Al2PAs [P-4m2], -1.2% uniaxial strain along [001] by PET-MAD-S 1.6 (machine-learned potential) => energy relative to the unstrained cell 0.708 meV/atom, uniaxial stress, positive in tension -0.884 GPa
HfTiVInC [Pmmm] by HSE (remark: doubtful: the cell and its end members may not have kept one structure) => energy of mixing from HfTi2InC and HfV2InC in the P4/mmm structure -43.76 meV/atom
BaAg$_5$ [P6/mmm] by r2SCAN+SOC => energy of formation -0.16 eV per atom
ordered MgCdSnSe$_{2.5}$S$_{0.5}$ [Cm] by GGA-PBEsol => transverse speed of sound in a polycrystal 2.259 km/s, elastic Debye temperature 265.6 K
AgMn2GaTe4 [I-42m], on the lattice of AgMn2InTe4 by LDA => largest spin moment on one atom 4.037 μB
Cs$_2$TiTeO$_6$ [Fm-3m] by MACE-MPA-0 (machine-learned potential) => volume 14.1 Å³ per atom
ordered CsSnBr$_{1.5}$ClI$_{0.5}$ [Amm2] by SevenNet-l3i5 (machine-learned potential) (remark: doubtful) => volume 40.1 Å³ per atom
MoP$_2$ [Cmc2$_1$], under uniaxial strain of -1.5% in the [100] direction by r2SCAN-L => volume 14.8 Å³ per atom
ZrNb$_3$C$_3$ [R3m] by PET-OMat-S (machine-learned potential) => lowest optical phonon at the zone centre (negative if imaginary) 84.49 cm⁻¹
MgZrZn [P4/nmm], ε$_{biax}$ = +1.2% in the (001) plane by r²SCAN (remark: without LO-TO splitting) => top optical phonon 243 cm⁻¹
HfPtGe$_2$ [P4/nmm] by GGA-PBEsol => bulk modulus 147 GPa
CsKSe [P4$_2$/mmc] by r²SCAN => calculated band gap 1.90 eV
Nb$_4$C$_3$ [C2/m] by r2SCAN-L => volume 12.6 Å³ per atom
PtTe2 [P-3m1], -2.4% biaxial strain in the (0001) plane by GGA-PBEsol (remark: doubtful: it relaxed to a cell whose proportions differ from the given one's by over 8%) => lowest optical phonon at the zone centre (negative if imaginary) 109.1 cm⁻¹
Zn$_3$GaN$_4$ [P-43m] by HSE => longitudinal speed of sound in a polycrystal 5.869 km/s, transverse speed of sound in a polycrystal 2.520 km/s, elastic Debye temperature 372.5 K
KIF$_2$ [P6$_3$/mmc] by GGA-PBEsol (remark: without LO-TO splitting) => top optical phonon 468 cm⁻¹
ScBiS$_2$ [C2/c], under uniaxial strain of -0.8% in the [010] direction by r²SCAN => volume 24.7 Å³ per atom
InGa$_5$PSb$_5$ [Pmm2] by HSE => calculated smallest direct gap 0.575 eV, hole mass (harmonic mean over directions) 0.090 m_e
TaV$_3$Ga$_2$C$_2$ [P3m1] by LDA => volume 11.9 Å³ per atom
Pb$_2$SnSTe$_2$ [P3m1], ε$_{biax}$ = -1.6% in the (0001) plane by r2SCAN+rVV10 => volume 30.1 Å³ per atom
Cd$_5$ZnSTe$_5$ [P3m1] by GGA-PBEsol => energy of formation -0.39 eV per atom
Fe$_3$Rh [Pm-3m] by r²SCAN (remark: not the ground state) => density 8.680 g/cm³, mean distance to the nearest neighbour 2.635 Å, lattice constant a 3.726 Å, mean distance from the Fe site to its 12 nearest neighbours 2.635 Å
4H-ZnS, under uniaxial strain of +2% in the [11-20] direction by LDA => calculated smallest direct gap 1.849 eV [experiment: unstrained ZnS (4H, P63mc): band gap 3.85 eV]
Hf$_3$CN$_2$ [I4/mmm] by r²SCAN => energy of formation -1.70 eV per atom
Se$_2$Cl [C2/m] by HSE06+D3(BJ) => calculated band gap 1.55 eV
Ga$_6$ScAlO$_{12}$ [R-3] by r²SCAN => density 5.652 g/cm³, mean distance to the nearest neighbour 1.901 Å, lattice constant a 8.467 Å, lattice constant c 9.686 Å, mean distance from Sc to its 6 nearest neighbours 2.068 Å, mean distance from Al to its 6 nearest neighbours 1.892 Å
wurtzite CdS [P6$_3$mc], under uniaxial strain of -2.25% in the [1-100] direction by optB86b-vdW (remark: without LO-TO splitting) => top optical phonon 293 cm⁻¹ [experiment: CdS (F-43m): highest zone-centre phonon 246 cm⁻¹ (film, 4.1 nm, 100 K, in situ resonant Raman)]
CaLa$_2$PtO [P4/mmm] by GGA-PBEsol => bulk modulus 83 GPa
Y2ZnIn [P4/mmm] by vdW-DF-cx (remark: without LO-TO splitting) => top optical phonon 158 cm⁻¹
MgCd2Zn3Se6 [Pmm2] by vdW-DF3-opt1 (remark: doubtful: it includes the strain energy of another functional's geometry) => energy of formation -0.72 eV per atom
Cd6S2Te3Se [P1], on the lattice of Hg6S2Te3Se by SevenNet-l3i5+D3(BJ) (machine-learned potential) => lowest optical phonon at the zone centre (negative if imaginary) 28.18 cm⁻¹
Ba$_2$Pb$_2$P$_2$O [I4/mmm] by HSE => volume 28.0 Å³ per atom